crystal & space group & system & functional & remark & result & expt. \\
\hline
NiAl2 & Immm, orthorhombic & (0 0 1) slab, thickness t = 12.0 Å & GGA-PBEsol & - & WF 4.16 eV & - \\
Te8S & C2, monoclinic & (1 0 0) slab, thickness t = 14.7 Å & HSE06@PBE & - & calculated band-gap energy 0.92 eV & - \\
antifluorite K2O & - & (1 1 0) slab, thickness t = 6.7 Å & HSE & - & calculated lowest direct band-gap energy E_dir 1.972 eV & - \\
6H-CdI2 & P-3m1, trigonal & ultrathin sheet, 4-layer slab & HSE & - & calculated lowest direct band-gap energy E_dir 3.338 eV & CdI2 (P63mc): smallest direct gap 3.8 eV (at an unstated temperature, by optical reflectivity, on a single crystal) \\
RhCo2 & Immm, orthorhombic & (0 0 1) slab, thickness t = 15.4 Å & GGA-PBEsol & doubtful & mean density of states in a window of roughly ±0.2 eV centred on EF 1.377 states/eV per atom & - \\
SrZn2Sb2 & P-3m1, trigonal & - & GGA-PBEsol & - & mean density of states in a window of roughly ±0.4 eV centred on EF 0.064 states/eV per atom & - \\
BiSbTe3 & R3m, rhombohedral & ultrathin sheet, layer number N = 1 & LDA & - & calculated lowest direct band-gap energy E_dir 1.062 eV & - \\
ordered Mg0.5Zn0.5O & R3m, rhombohedral & - & r²SCAN & - & calculated lowest direct band-gap energy E_dir 2.117 eV & Mg0.5Zn0.5O (alloy, P63mc): band gap 4.5 eV (film) \\
AuAg9InSn & P4mm, tetragonal & neutral point defect Au(Ag) (next to 8 Ag, 2 Au and 2 Sn), pure-element reservoirs, 24-atom supercell & PET-OMat-S (machine-learned potential) & - & defect formation energy -0.13 eV & - \\
ordered Sn0.5Si0.5C & I-42d, tetragonal & point defect Ga(Sn), substitution level 1/8 & GGA-PBE & - & cell length a 4.722 Å; c 9.295 Å; relative change in mean atomic volume -1.179 % & - \\
c-Si & - & - & GGA-PBE & - & G_VRH 62.30 GPa; E_Hill 151.5 GPa; elastic stiffness c11 152.8 GPa; elastic stiffness c12 56.72 GPa; elastic stiffness c44 74.14 GPa & shear modulus 66.6 GPa (isotropic aggregate from single-crystal elastic constants), Young's modulus 160 GPa (roughly), C11 166 GPa (cubic, single crystal, 298 K), C12 63.9 GPa (diamond, 300 K), C44 79.56 GPa (cubic, single crystal) \\
Sr2AlGaGe2 & Pmm2 & - & r²SCAN & - & mean atomic volume 25.2 Å³/atom & - \\
B4PN3 & - & ultrathin sheet & HSE & - & calculated band-gap energy 3.77 eV & - \\
rock-salt AgCl & Fm-3m & (001) surface, 16.9 Å film & PET-OMat-S (machine-learned potential) & - & surface energy σ 0.11 J m-2 & - \\
ordered Ga0.5Al0.5P0.625As0.375 & Cm, monoclinic & point defect Si(P) (site 2 of 5), substitution level 1/10 & r²SCAN & - & cell length a 25.88 Å; b 3.912 Å; c 6.803 Å; mean dopant–neighbour distance over the 4 closest atoms 2.405 Å; relative change in mean atomic volume 0.702 % & - \\
CaV2O6 & C2/m, monoclinic & (1 1 0) slab, thickness t = 10.4 Å & r²SCAN & doubtful: it includes the strain energy of another functional's geometry & surface energy σ 0.56 J m-2 & - \\
CuGaO2 & Pna2_1, orthorhombic & (1 0 0) slab, thickness t = 8.0 Å & GGA-PBEsol & - & calculated band-gap energy 0.39 eV & CuGaO2 (Pna21): optical gap 1.47 eV (at an unstated temperature, by diffuse reflectance, on a powder) \\
Cd4Zn2Te5S & P1, triclinic & - & GGA-PBEsol & - & mass per unit volume 5.743 g/cc; average nearest-neighbour interatomic distance 2.593 Å; cell length a 6.212 Å; b 7.563 Å; c 8.839 Å; mean nearest-neighbour (NN) distance of tellurium for a coordination number of 4 2.751 Å & - \\
L10 NiPd & - & - & GGA-PBE & - & mean atomic volume 13.2 Å³/atom & - \\
ordered FeSe0.25Te0.75 & Amm2, orthorhombic & ultrathin sheet, layer number N = 1 & PBE+D3(BJ) & doubtful & WF 4.21 eV & - \\
MgGeAs2 & I-42d & (110) surface, 4.2 Å film & r²SCAN & - & conduction band minimum below the vacuum level 4.29 eV & - \\
ordered Ga0.75Al0.25As & Cm, monoclinic & - & SCAN & doubtful: it includes the strain energy of another functional's geometry & E_form -0.42 eV per atom & - \\
ordered Si0.5Ge2.5N4 & Pm, monoclinic & - & HSEsol & - & calculated largest gap near EF 4.083 eV; calculated electronic gap between occupied and empty levels 4.083 eV & - \\
CdO & Fm-3m & neutral Cd vacancy, 32-atom cell & LDA & doubtful: the average over energy may be far from the value at the Fermi level itself, and can even change the other way & mean density of states in a window of roughly ±0.4 eV centred on EF 0.321 states/eV per atom & - \\